Formula  Space group  Case  Theory  Volume [Å³ per atom]  experiment
BiLi2SbS4  Pmma  at 1 GPa  PET-OMAD-S (machine-learned potential)  19.9  -
Pb2Cs2ClBr5  Fmm2  -2.4% biaxial strain in the (010) plane  SevenNet-l3i5 (machine-learned potential)  39.6  -
CoWHfSi2  I-4m2  +1.5% biaxial strain in the (001) plane  DFT (PBEsol)  14.9  -
ordered ZnS0.5Te0.5  P3m1  at 1.5 GPa  DFT (PBE)  24.1  -
AlGaSc2O6  Cm  -  WC  11.0  -
Si4CGe3  Amm2  -3% uniaxial strain along [100]  PET-OMAD-S (machine-learned potential)  17.7  -
CSi11  Cm  -  DFT (PBE)  18.5  -
CrSi2  P6422  -  DFT (PBE)  11.9  volume = 12.02 Å³/atom (diffraction)
Ti2PbCaO6  P4mm  +1.2% uniaxial strain along [110]  DFT-LDA  11.6  -
L12 Ir3Hf  -  -  DFT (PBEsol)  15.1  volume = 15.23 Å³/atom (diffraction)
famatinite-type Cu3AsSe4  -  -0.75% biaxial strain in the (100) plane  PET-OMAD-S (machine-learned potential)  20.8  -
In2Zr3Ca3N2  P-4m2  -  PET-MAD-S 1.6 (machine-learned potential)  20.3  -
ZrNi  Pm-3m  -  DFT (PBE)  16.6  ZrNi (Cmcm): volume = 16.65 Å³/atom (diffraction)
PdLiO6Cl  P312  -  RPBE  11.4  -
Al2Li3  R-3m  -  MACE-MPA-0 (machine-learned potential)  15.9  -
NbTaCN  Pm  +1.5% uniaxial strain along [100]  r2SCAN meta-GGA  13.7  -
ZnNiW6  Pm-3  -  DFT (PBE)  15.2  -
MoW2N3  Imm2  Imm2 order with 50% unlike pairs  DFT (PBEsol)  10.0  -
GaSc2N3  C2/m  -  DFT (PBE)  11.0  -
Ge2SeTe  R-3m  -  MACE-MPA-0 (machine-learned potential)  24.7  -
PbSi2N4  Cc  -  PET-OMAD-S (machine-learned potential)  11.9  -
In2Sc5YN8  R3m  +3% uniaxial strain along [11-20]  DFT (PBE)  12.5  -
FeB-type TiSi  Pnma  +1.2% biaxial strain in the (001) plane  DFT (PBEsol)  14.8  -
PbNbBa2O6  Amm2  -  MACE-MPA-0 (machine-learned potential)  16.9  -